{"formula": "ordered Ga0.5Al0.5Bi", "sg": "No. 115", "case": "uniaxial strain ∥ [001]: -1%", "xc": "RPBE", "computed electronic band gap [eV]": 0.00}
{"formula": "ScYGaN3", "sg": "No. 156", "xc": "DFT-PBE", "V/N [Å³/atom]": 12.1}
{"formula": "ordered Sn0.5Ge0.5Te", "sg": "No. 6", "case": "+2% (001) biaxial strain", "xc": "DFT-PBE", "computed electronic band gap [eV]": 0.18}
{"formula": "PbBr2", "case": "sheet", "xc": "DFT-PBE", "electron effective mass m* [m_0]": 0.33}
{"formula": "WHf3Se2Te6", "sg": "No. 156", "case": "lattice parameters set to WMo3Se2Te6 values", "xc": "rev-vdW-DF2", "computed electronic band gap [eV]": 0.00}
{"formula": "TlBiS2", "sg": "R-3m", "case": "at 1 GPa", "xc": "BLYP", "V/N [Å³/atom]": 29.3, "measured": "TlBiS2 (R-3m) at ambient pressure: volume 26.59 Å³/atom (295 K, diffraction)"}
{"formula": "GaAlCO", "sg": "No. 186", "case": "lattice parameters set to InAlCO values", "xc": "DFT-PBEsol", "⟨dNN⟩ [angstrom]": 2.016, "mean Ga-site bond distance (CN = 6) [angstrom]": 2.274}
{"formula": "InGa2As3", "sg": "No. 156", "case": "biaxially strained by +1.6% in the (10-10) plane, cell otherwise fixed", "xc": "vdW-DF-C09", "strain energy per atom [meV per atom]": 5.796, "mean in-plane stress σ∥ (positive = tensile) [GPa]": 2.183}
{"formula": "CdGeO3", "sg": "R-3c", "case": "+2% biaxial strain in the (0001) plane", "xc": "DFT-PBEsol", "lowest zone-centre optic mode frequency (negative when imaginary) [1/cm]": 70.17}
{"formula": "Be2YN2Cl", "sg": "P-6m2", "xc": "DFT-HSE06", "computed minimum vertical band gap [eV]": 2.732}
{"formula": "MnSiO4", "sg": "No. 65", "xc": "DFT-PBE", "remark": "not the ground state", "magnetization M [Bohr magnetons per atom]": 0.50}
{"formula": "wurtzite ZnO", "sg": "P63mc", "case": "+2.4% uniaxial strain along [0001]", "xc": "DFT-PBE", "lowest zone-centre optic mode frequency (negative when imaginary) [1/cm]": 93.31}
{"formula": "MnTe2", "sg": "Fd-3m", "xc": "DFT-HSE06", "magnetization M [Bohr magnetons per atom]": 1.02}
{"formula": "Sr2TiTaO6", "sg": "No. 123", "case": "+1.5% (001) biaxial strain", "xc": "PW91", "near-Fermi-level density of states (DOS, window half-width ≈ 0.2 eV) [states/eV per atom]": 0.211}
{"formula": "ordered In0.25Ga0.75Sb", "sg": "No. 6", "case": "uniaxial strain ∥ [001]: -4.5%", "xc": "DFT-PBE", "cell length a [angstrom]": 7.380, "cell length b [angstrom]": 4.533, "lattice parameter c [angstrom]": 7.380, "mass density [g cm⁻³]": 5.456, "⟨dNN⟩ [angstrom]": 2.676, "shortest Sb–X distance (X in the first shell) [angstrom]": 2.628}
{"formula": "KLiTa2O6", "sg": "No. 65", "xc": "DFT-PBEsol", "electron effective mass m* [m_0]": 0.39}
{"formula": "In2CdMnCl6", "sg": "R3", "xc": "DFT-PBEsol", "harmonic mean of the directional hole effective masses [m_0]": 1.455, "largest on-site spin moment [μ_B]": 4.386}
{"formula": "TiHfCN", "sg": "No. 123", "case": "uniaxial strain ∥ [001]: +1.6%, transverse dimensions constant", "xc": "PET-OMAD-S (machine-learned potential)", "strain energy per atom [meV per atom]": 4.907, "uniaxial stress (tension positive) [GPa]": 8.696}
{"formula": "MgS", "sg": "No. 186", "case": "biaxially strained by +2.4% in the (0001) plane, cell otherwise fixed", "xc": "HSE06@PBE", "computed minimum vertical band gap [eV]": 4.293}
{"formula": "LiBiTeO6", "sg": "No. 74", "case": "biaxially strained by +1.5% in the (001) plane, cell otherwise fixed", "xc": "DFT-r2SCAN", "electron effective mass m* [m_0]": 0.38}
{"formula": "SnHfO4", "sg": "No. 113", "case": "uniaxial strain ∥ [110]: -1.5%", "xc": "r2SCAN+rVV10", "electron effective mass m* [m_0]": 0.43}
{"formula": "CaTiO3", "sg": "No. 221", "case": "lattice parameters set to SrTiO3 values", "xc": "GW (G₀W₀@PBE)", "computed minimum vertical band gap [eV]": 3.773, "measured": "unstrained CaTiO3 (orthorhombic perovskite, Pnma): smallest direct gap 3.5 eV (Gamma-Gamma, approximate)"}
{"formula": "Fe2PtPd3Ni2", "sg": "Pmm2", "case": "+1.6% biaxial strain in the (001) plane, other dimensions held", "xc": "DFT-PBEsol", "magnetization M [Bohr magnetons per atom]": 1.14}
{"formula": "zinc-blende TiC", "sg": "No. 216", "xc": "DFT-PBEsol", "V/N [Å³/atom]": 12.9, "measured": "TiC (Fm-3m): volume 10.13 Å³/atom (diffraction)"}
{"formula": "YScGa2N4", "sg": "Cm", "xc": "SevenNet-0 (machine-learned potential)", "remark": "without LO-TO splitting", "ω_max(Γ) [1/cm]": 653}
{"formula": "Ta2Nb3N5", "sg": "Cm", "xc": "PET-MAD-S 1.6 (machine-learned potential)", "formation energy [eV/atom]": -1.37}
{"formula": "SnPtS4", "sg": "P2/m", "xc": "PET-MAD-S 1.6+D3(BJ) (machine-learned potential)", "GH [GPa]": 29.12, "Hill-averaged Young's modulus [GPa]": 72.12, "ν_VRH": 0.238}
{"formula": "AsSbSTe2", "case": "2D sheet", "xc": "AM05", "remark": "doubtful: the k-points may have missed a band edge, or a crossing of bands", "EA [eV]": 4.77}
{"formula": "quartz (SiO2)", "sg": "No. 154", "case": "-2.4% (0001) biaxial strain", "xc": "HSE06@PBE", "computed minimum vertical band gap [eV]": 7.929, "measured": "unstrained SiO2 (P42/mnm): optical gap 8.75 eV (single crystal, 290 K, optical absorption threshold)"}
{"formula": "Be4SeS3", "sg": "P-43m", "xc": "DFT-PBEsol", "V/N [Å³/atom]": 14.8}
{"formula": "Mg2HgZnS4", "sg": "No. 8", "case": "lattice parameters set to Mg2HgZnSe4 values", "xc": "DFT-PBEsol", "⟨dNN⟩ [angstrom]": 2.509, "mean S-site bond distance (CN = 4) [angstrom]": 2.562}
{"formula": "ordered In0.25Al0.75N", "sg": "No. 156", "xc": "RPBE", "remark": "doubtful: it includes the strain energy of another functional's geometry", "formation energy [eV/atom]": -0.91}